Within DFT-LDA, AlPt2V (Fm-3m) (remark: doubtful: it includes the strain energy of another functional's geometry) is found to have a heat of formation of -0.56 eV/atom.

When Rb2PtI6 (Fm-3m) is measured, the volume is 39.20 Å³/atom (diffraction). Within rev-vdW-DF2, rubidium hexaiodoplatinate(IV) (Rb2PtI6) (Fm-3m) is found to have a volume of 38.9 Å3/atom.

AlAs3Ga3P (Amm2) (-0.75% biaxial strain in the (001) plane) was studied in DD-PBE0, where its computed energy band gap equals 1.51 eV.

Within DFT (PBEsol), H8PdPtSr2 (C2/m) is found to have a speed of sound (longitudinal, polycrystalline) of 3.441 km/s, a transverse wave speed cT in a polycrystalline solid of 1.833 km/s and a θD^el of 267.6 K.

Within DFT-LDA, CGeSiSn (P3m1) (at 15 GPa) is found to have a computed energy band gap of 0.00 eV.

Br4K2Te (I4/mmm) was studied in hybrid DFT (HSE06), where its computed direct band gap equals 2.722 eV.

Experiment gives MoO3 (orthorhombic alpha-MoO3, Pnma) a smallest direct gap of 3.2 eV (nanostructure, diffuse reflectance spectroscopy). MoO3 (Cc) was studied in hybrid DFT (HSE06) (remark: doubtful), where its computed direct band gap equals 3.635 eV.

Be2GeP4Sn (I-4) (-0.5% biaxial strain in the (001) plane) was studied in DFT (PBEsol), where its E_strained − E_unstrained equals 0.442 meV/atom and its mean in-plane normal stress in the tension-positive convention equals -0.775 GPa.

Within DFT-LDA, Sb4Se3 (R-3m) (remark: without LO-TO splitting) is found to have a top zone-centre optical mode of 190 1/cm.

Within r²SCAN+SOC, Sb4SnTl2Zn (I-42m) is found to have a heat of formation of -0.01 eV/atom.

Within DFT (PBEsol), Pt4S4SiSn3 (P1) is found to have a harmonic average of the effective mass of holes over crystal directions of 0.387 m_0, a Voigt–Reuss–Hill shear modulus of 67.98 GPa, an aggregate Young's modulus Y (VRH) of 175.1 GPa, a max. Γ phonon freq. (computed cell) of 354.0 1/cm, an E_mix (ref. PtSiS and PtSnS, both Pca21) of 31.76 meV/atom and a ν_VRH of 0.288.

As measured, unstrained SiC (R3m) has a volume of 10.33 Å³/atom (diffraction). 4H-carborundum (-1.2% biaxial strain in the (0001) plane) was studied in SCAN+rVV10, where its volume equals 10.1 Å3/atom.

Within DFT (PBEsol), PtTa (P4/mmm) is found to have an elastic stiffness coefficient c13 of 191.7 GPa, an elastic stiffness coefficient c33 of 463.9 GPa, an elastic stiffness coefficient c44 of 169.4 GPa, a ħω_p (directional average) of 6.575 eV, a basal-plane Drude plasma energy ħω_p of 6.740 eV and an ωp ∥ c of 6.234 eV.

PdTi5 (P4/mmm) was studied in DFT (PBEsol) (remark: without LO-TO splitting), where its top zone-centre optical mode equals 269 1/cm.

F6MoNi (R-3) was studied in hybrid DFT (HSE06), where its computed energy band gap equals 2.31 eV.

GeSi4C5 (P3m1) was studied in hybrid DFT (HSE06), where its computed energy band gap equals 2.34 eV.

Within DFT (PBEsol), SnTi3 (Pmmn) (on the lattice of Ti3Al) is found to have a DOS within ~0.2 eV of EF of 0.996 states/eV per atom.

Au4Pt (I4/m) (+1.5% biaxial strain in the (100) plane, other dimensions held) was studied in hybrid DFT (HSE06), where its DOS within ~0.2 eV of EF equals 0.269 states/eV per atom, its E_strained − E_unstrained equals 8.092 meV/atom and its mean in-plane normal stress in the tension-positive convention equals 4.795 GPa.

ZnInSn (P4/nmm) was studied in DFT (r2SCAN), where its DOS within ~0.2 eV of EF equals 0.385 states/eV per atom.

As measured, Fe2O3 (R-3c) has an ordered moment of 5 μB (α, corundum, for Fe, approximate, neutron diffraction). iron sesquioxide (Fe2O3) (R-3c) was studied in r²SCAN+rVV10, where its maximum atom-resolved spin moment equals 4.071 μB.

Fe5Hf (F-43m) (at 5 GPa) was studied in r²SCAN+rVV10, where its DOS within ~0.2 eV of EF equals 0.371 states/eV per atom, its DOS spin polarization near EF equals -31.43 % and its maximum atom-resolved spin moment equals 3.018 μB.

ordered Ga1.5Al0.5O3 (R-3) was studied in DFT (r2SCAN), where its max. Γ phonon freq. (computed cell) equals 769.5 1/cm.

Within SevenNet-0 (machine-learned potential), Al3Au4 (I4/mmm) (+5.4% shear strain between [110] and [001]) is found to have a lowest optical phonon frequency at Γ (imaginary shown as negative) of 13.12 1/cm.

Cu2HgSSeSiTe2 (Cm) was studied in hybrid DFT (HSE06), where its heat of formation equals -0.33 eV/atom.